Computed values

At the HSEsol level, MgSc6HfO12 (C2) shows a theoretical minimum direct band gap of 5.430 eV.
At the SevenNet-l3i5+D3(BJ) (machine-learned potential) level, orthorhombic tridymite (silicon(IV) oxide) (C222_1) (+1.6% strain along [100], no Poisson relaxation) (remark: without LO-TO splitting) shows a highest-frequency Γ mode without LO–TO splitting of 1222 cm-1. Experiment gives unstrained SiO2 (P42/mnm) a highest zone-centre phonon of 966.2 cm⁻¹ (Raman).
At the PBEsol level, Pt2AgCu5 (Cmmm) shows a density of states within about 0.2 eV of the Fermi energy of 0.378 states/eV per atom.
At the LDA level, GaAlNP (Pmm2) (under uniaxial strain of -0.5% in the [100] direction) shows a Fermi-level density of states of 0.040 states/eV per atom.